Simulation summary

Pt3Cu2Al3 in P4mm, tetragonal, Cu-site Co (next to 8 Al and 4 Pt), on 1 of 8 sublattice sites / HSE (remark: doubtful) / energy of substitution 0.1 eV
W3Cr2 in P4/mmm, tetragonal, (110)-oriented surface, slab thickness = 8.6 Å / HSE (remark: doubtful: it includes the strain energy of another functional's geometry) / surface energy per unit area 3.8 J m-2
Nb3In in P4/mmm, (110) surface, 4.8 Å film / GGA-PBEsol / electronic density of states near the Fermi level (within about 0.2 eV) 1.322 states/eV per atom
Na2BaSiSe4 in I-42m / r2SCAN+SOC / me* 0.45 m₀
AgMnSe2 in R3m, rhombohedral / PBEsol+DMFT (remark: not the ground state) / computed band gap Eg 0.0 eV
Zn2SnSe4 in I-4, tetragonal, Sn-site vanadium, on 1 of 5 sublattice sites / r²SCAN / computed maximum bandgap in the neighbourhood of the Fermi energy 0.485 eV / computed gap between the highest occupied and lowest unoccupied levels 0.485 eV
ordered SrSe0.8Te0.2 in I4/m, tetragonal, (100)-oriented surface, slab thickness = 14.9 Å / GGA-PBEsol / computed band gap Eg 1.9 eV
BaGaAl in P4/nmm, (100) surface, 8.9 Å film / rSCAN / work function φ 2.8 eV
SrPb2Te3 in Immm, orthorhombic / mTASK / computed band gap Eg 2.1 eV
YHBrI in P-3m1, trigonal, sheet, 3-layer / r2SCAN+rVV10 (remark: doubtful) / ionization energy 6.3 eV
BaIr in R-3m, rhombohedral, (11-20)-oriented surface, slab thickness = 8.7 Å / PET-OMat-S (machine-learned potential) / surface energy per unit area 0.6 J m-2
Y4AsP2 in P21/m, monoclinic, Y-site Lu (next to 4 P), on 1 of 16 sublattice sites / GGA-PBEsol / energy of substitution 0.3 eV
WMo8Pt3 in P2/m, neutral Pt-on-Mo antisite (site 5 of 5), 24-atom cell, from the pure elements / r2SCAN+SOC (remark: doubtful: it includes the strain energy of another functional's geometry) / formation enthalpy -0.7 eV
BaCu2Si in Pmmn, (100) surface, 12.5 Å film / r²SCAN / work function φ 2.8 eV
CrTiZrN3 in I4mm, tetragonal, neutral vacancy on the N sublattice (next to 4 Cr, 1 Ti and 1 Zr), relative to the pure elements, supercell of 30 atoms / PET-OMat-S (machine-learned potential) / formation enthalpy 1.7 eV
MgMoFe4 in F-43m, neutral Mo-on-Fe antisite, 24-atom cell, from the pure elements / GGA-PBEsol (remark: doubtful) / formation enthalpy 0.7 eV
AuAlS2 in P2/c, (110) surface, 12.6 Å film / optPBE-vdW / conduction band minimum below the vacuum level 5.0 eV
Mg2Y3Au3Zn in Amm2, orthorhombic, (010)-oriented surface, slab thickness = 13.0 Å / optB88-vdW / work function φ 2.9 eV
TiSnPt2Se8 in P-1, Nb substituting for Pt, 1 in 4 / r2SCAN+rVV10 / energy of substitution -0.8 eV
TiRuPtAl in P4mm, (110) surface, 8.9 Å film / HSE (remark: doubtful: it includes the strain energy of another functional's geometry) / surface energy per unit area 1.7 J m-2
NbPd6Cu in P4/mmm, neutral Pd-on-Cu antisite, 32-atom cell / HSE / electronic density of states near the Fermi level (within about 0.4 eV) 0.500 states/eV per atom
HoAu2 in I4/mmm, (100) surface, 3.7 Å film / PBEsol+SOC / maximum local spin moment 3.343 Bohr magnetons / largest absolute orbital contribution to an atom's magnetic moment 3.733 Bohr magnetons
SrCa3Cu4 in P3m1, (11-20) surface, 10.4 Å film / GGA-PBEsol / surface energy per unit area 0.8 J m-2
La6GaSb2, (10-10) film, around 15 Å in thickness, indices relative to the ordered structure's axes, outermost La exchanged for Lu / HSE / computed band gap Eg 0.0 eV
Gd2O2Te in I4/mmm, (101) surface, 3.7 Å film / HSE / conduction band minimum below the vacuum level 1.5 eV
PdGeSe4 in P2/m, monoclinic, sheet, thickness 1 layer / LDA / ionization energy 5.6 eV
Hf3Ti2S5Se5 in Cm, monoclinic / r2SCAN+D3(BJ) / a 13.70 Å / lattice constant b 3.613 Å / c lattice constant 13.80 Å / density 5.773 g/cc / mean nearest-neighbour distance 2.509 Å / conventional-cell β 91.82 deg
LaAs2 in P21/c, (001) surface, 20.3 Å film / GGA-PBEsol / ionization energy 3.5 eV
Mg2Ga9Al in P4/mmm, Si substituting for Ga (site 1 of 4), 1 in 18 / PET-MAD-S 1.6 (machine-learned potential) / energy of substitution 0.7 eV
CsAlSe2 in C2/c, (001) surface, 5.5 Å film / HSE / computed band gap Eg 3.5 eV
KTaN2 in I-42d, tetragonal, (110)-oriented surface, slab thickness = 8.2 Å / sX-LDA / computed band gap Eg 1.4 eV; vs experiment: bulk KTaN2 (Pbca): band gap 2.5 eV (powder, diffuse reflectance)
Nb4AuSiC2 in P-6m2, hexagonal, (11-20)-oriented surface, slab thickness = 4.8 Å / GGA-PBEsol / surface energy per unit area 2.5 J m-2